DFT results

We ran DFT-HSE06 on CuMoRh (space group Imm2) and found that its B0 is 253 GPa.
We ran TM on BaSe₃ (space group Cmcm) and found that its mean atomic volume is 33 Å^3/atom. When BaSe3 (P-421m) is measured, the volume is 28.15 Å³/atom (diffraction).